Computed values

[r²SCAN] Zn2HgBeMg2Te6 in C2: V/N = 30 Å³/atom
[r2SCAN-L] Ga2C in P-3m1: V/N = 13 Å³/atom
[MACE-MPA-0 (machine-learned potential)] Na2K2OSe in P4mm: V/N = 24 Å³/atom
[HSE06] Al5InP6 in R3: V/N = 21 Å³/atom
[GGA-PBEsol] Ga4HgAs4Se in R3m: V/N = 24 Å³/atom
[PET-OMat-S (machine-learned potential)] Cr2FeS4 in C2/m, under an applied pressure of 3 GPa: V/N = 14 Å³/atom; vs measured: Cr2FeS4 (Fd-3m) at ambient pressure: volume = 17.83 Å³/atom (diffraction)
[HSE06] D022 Ni3V in I4/mmm: V/N = 11 Å³/atom; vs measured: volume = 11.31 Å³/atom (diffraction)
[vdW-DF2] SnAgLi2 in F-43m: V/N = 20 Å³/atom; vs measured: volume = 17.58 Å³/atom (diffraction)
[GGA-PBEsol] chalcopyrite CdSiAs2 in I-42d: V/N = 24 Å³/atom
[r²SCAN] KSr2O6I in R-3, +1.5% biaxial strain in the (11-20) plane (remark: doubtful: the cells may differ in a second way, such as a distortion that only some of them made, so their differences needn't come from the stated change): V/N = 16 Å³/atom
[WC] face-centered cubic Pt, biaxial ε_∥ = +1%, (110) plane: V/N = 15 Å³/atom; vs measured: unstrained Pt (Fm-3m): volume = 15.09 Å³/atom (diffraction)
[r2SCAN+rVV10] H6O2ICl in R3m, biaxial ε_∥ = -2%, (0001) plane: V/N = 13 Å³/atom
[PET-OMat-S (machine-learned potential)] Al3AgNi2 in P2/m: V/N = 13 Å³/atom
[r²SCAN] Al3NiPd2 in P4/mmm: V/N = 13 Å³/atom
[r²SCAN] InZn2AgO4 in I-42m, -1% uniaxial deformation along [110]: V/N = 14 Å³/atom
[r²SCAN] Mg4Na2Cs2SbAs3 in I4mm, biaxial ε_∥ = -1.2%, (001) plane: V/N = 30 Å³/atom
[r²SCAN] ordered Mg0.5Cd0.5Te in P-4m2, under an applied pressure of 0.5 GPa: V/N = 34 Å³/atom
[HSE06] BaInCu2 in R3m: V/N = 26 Å³/atom
[SG4] tetragonal scheelite BiVO4 in I41/a, +1% biaxial strain in the (001) plane: V/N = 13 Å³/atom; vs measured: unstrained BiVO4 (Pbcn): volume = 13.51 Å³/atom (diffraction)
[r2SCAN+rVV10] HfTiMoPt in P4mm: V/N = 17 Å³/atom
[WC] SC16 GaAs in Pa-3: V/N = 21 Å³/atom; vs measured: GaAs (F-43m): volume = 22.59 Å³/atom (diffraction)
[SCAN] Ga2InAs2Sb in P3m1: V/N = 27 Å³/atom
[GGA-PBEsol] AlGaInN3 in P3m1, under an applied pressure of 5 GPa: V/N = 12 Å³/atom
[PET-OMat-S (machine-learned potential)] Pb2SnSTe2 in P-3m1: V/N = 32 Å³/atom